| Compound | Space group | Case | Theory | Volume [Å³ per atom] | experimental value |
|---|---|---|---|---|---|
| TiNiGeSi | Pm | +2% uniaxial strain along [100] | DFT (PBEsol) | 14 | - |
| CdZnSn₂O₆ | R3 | -1.5% uniaxial strain along [11-20] | PET-OMAD-S (machine-learned potential) | 12 | - |
| SiO₂ | C2 | - | Vashishta (force field) | 17 | SiO2 (P3221): volume = 12.55 Å³/atom (diffraction) |
| Zn₃S₂Se | Cm | -1.6% uniaxial strain along [100] | Stillinger-Weber (force field) | 21 | - |